Simulation summary

1. In₄Al₄NAs₇ (R3m, rhombohedral), P = 2 GPa: DFT-HSE06 cell volume per atom 23 A^3/atom
2. ZrNbWPd (Immm, orthorhombic): DFT-HSE06 cell volume per atom 17 A^3/atom
3. LiAgBiAsO6 (R3): DFT-PBEsol cell volume per atom 13 A^3/atom
4. Sc₃AlN₄ (Cmmm, orthorhombic): OFR2 cell volume per atom 11 A^3/atom
5. VNO₂F₆ (Cmmm, orthorhombic), P = 1 GPa: r²SCAN+D3(BJ)-ATM cell volume per atom 12 A^3/atom
6. Au3In (Pmmn): r²SCAN+D3(BJ)-ATM cell volume per atom 18 A^3/atom [lab value: volume 17.98 Å³/atom (diffraction)]
7. SnGeTi₂O₆ (Pm, monoclinic): rVV10 cell volume per atom 15 A^3/atom
8. AgAlSeS (Cc, monoclinic): rev-vdW-DF2 cell volume per atom 23 A^3/atom
9. Ca₄As₂HI (R3̄m, rhombohedral): PBEsol+D3 cell volume per atom 25 A^3/atom
10. Cd₅S₃Te₂ (I4̄m2, tetragonal), ε_[001] = -2.25%, uniaxial: Stillinger-Weber (force field) cell volume per atom 28 A^3/atom
11. AuCd₂InSe₄ (Cm, monoclinic): HISS cell volume per atom 28 A^3/atom
12. AgMnInTe3 (P1): DFT-r2SCAN cell volume per atom 33 A^3/atom
13. Sc₃AlO (Cmmm, orthorhombic): DFT (LDA) cell volume per atom 16 A^3/atom
14. 2H-tin disulfide, +0.8% isotropic strain within the (101̄0) plane: CHGNet 0.3.0+D3(BJ) (machine-learned potential) cell volume per atom 23 A^3/atom
15. platinum dioxide (PtO₂) (Pa3̄, cubic): DFT (LDA) cell volume per atom 9 A^3/atom
16. In₃BN₂P₂ (P4̄m2, tetragonal): rev-vdW-DF2 cell volume per atom 17 A^3/atom